Simulation summary

With DFT (r2SCAN), we obtain for the (100) facet of Sr6Mg23Cd [No. 225] (alternate slab termination) an E_surf of 0.72 J m-2.

Calculations on the (0001) facet of LuScO3 [No. 148] with r2SCAN+rVV10 yield an E_surf of 1.92 J m-2.

With DFT (r2SCAN), we obtain for cuprite Cu2O a cell volume per atom of 12.9 Å^3/atom. Measurements on it find a volume of 12.97 Å³/atom (diffraction).

With HSEsol, we obtain for MnGeO4 [Pmn21] a maximum magnetic moment on an individual atom of 2.52 Bohr magnetons, a saturation magnetisation μ_0M_s of 0.00 T and an energy change from FM to the most stable non-FM ordering of -19 meV per magnetic atom.

Calculations on BaCu14O8 [No. 152] with r2SCAN+U yield a calculated fundamental gap including spin–orbit effects of 1.19 eV.

Calculations on Ag2AuSb [I4/mmm] with DFT (r2SCAN) yield a net magnetization of 0.00 μ_B/atom.

Calculations on the (100) facet of Ag2MgTe2 [No. 43] with r2SCAN+rVV10 yield an E_surf of 0.30 J m-2.

With r2SCAN+rVV10, we obtain for GeSb4Se4 [No. 164] a cell volume per atom of 27.2 Å^3/atom.